Simulation summary

Within PET-OMAD-S (machine-learned potential), Li2Ba2AsBi (Ama2) is found to have an average volume per atom of 29.4 A^3/atom.

cubic MnRhCoAl (P4̄3m) was studied in MACE-MPA-0 (machine-learned potential), where its average volume per atom equals 12.9 A^3/atom.

Within r2SCAN, orthorhombic ZrAu₃ (Pmmn) (-3% (010) biaxial strain) is found to have an average volume per atom of 18.0 A^3/atom.

Within PBEsol, orthorhombic NbV₂Sb (Cmcm) is found to have an average volume per atom of 16.7 A^3/atom.

hexagonal MoNi₇ (P6̄m2) was studied in HSE12s, where its average volume per atom equals 10.9 A^3/atom.

Within PBEsol, orthorhombic MoRh₂Pt (Pmm2) is found to have an average volume per atom of 14.2 A^3/atom.

cubic Au₃PS₄ (P4̄3m) was studied in PET-OMAD-S (machine-learned potential), where its average volume per atom equals 20.4 A^3/atom.

Within SevenNet-l3i5 (machine-learned potential), CsRbLa2O4 (P-6m2) is found to have an average volume per atom of 20.8 A^3/atom.

Within r2SCAN, tetragonal Zr₈Cr (I4/mmm) is found to have an average volume per atom of 21.8 A^3/atom.

Within r2SCAN, tetragonal FeGeAl (I4mm) is found to have an average volume per atom of 13.0 A^3/atom.

CaMg2Hf9O3 (P-3m1) was studied in PBEsol, where its average volume per atom equals 17.7 A^3/atom.

cubic Ir₇Zn (Fm3̄m) was studied in PBEsol, where its average volume per atom equals 14.0 A^3/atom.

Within MACE-MPA-0 (machine-learned potential), CaLaZn (I4mm) (-1.6% uniaxial strain along [100]) is found to have an average volume per atom of 30.8 A^3/atom.

Within mBEEF, Sr2FeTaO6 (P4/mmm) is found to have an average volume per atom of 12.8 A^3/atom. When Sr2FeTaO6 (P21/c) is measured, the volume is 12.57 Å³/atom (diffraction).

orthorhombic lutetium tantalate (Cmc2₁) was studied in SevenNet-l3i5 (machine-learned potential), where its average volume per atom equals 13.4 A^3/atom. Experimentally, LuTaO4 (P2/c) has a volume of 11.92 Å³/atom (diffraction).

Within SevenNet-0 (machine-learned potential), orthorhombic ZrTiNi₂Ge₂ (Pmn2₁) is found to have an average volume per atom of 15.0 A^3/atom.

monoclinic AuAg₄CuSn₄ (Pm) (-0.5% (100) biaxial strain) was studied in SevenNet-l3i5 (machine-learned potential), where its average volume per atom equals 22.0 A^3/atom.

Within optB88-vdW, tetragonal Sr₂Ti₂Sb₂OF₂ (I4/mmm) (-1% (001) biaxial strain) is found to have an average volume per atom of 19.8 A^3/atom.

Within HSE06, tetragonal GaAl₄N₂P₃ (I4̄m2) is found to have an average volume per atom of 15.7 A^3/atom.

rhombohedral Ag₅Sn (R32) was studied in PET-OMat-S (machine-learned potential), where its average volume per atom equals 18.8 A^3/atom.

Within r2SCAN, orthorhombic Pt₂Ni₂AgRu₃ (Pmm2) is found to have an average volume per atom of 13.7 A^3/atom.

Within HSE06, monoclinic Ag₄Sn (C2/m) (+1.2% (100) biaxial strain) is found to have an average volume per atom of 18.7 A^3/atom.

tetragonal AgAl₃As₂Se₂ (P4̄m2) was studied in r2SCAN+D4, where its average volume per atom equals 23.5 A^3/atom.

Within rev-vdW-DF2, InGa3P4 (P3m1) is found to have an average volume per atom of 21.8 A^3/atom.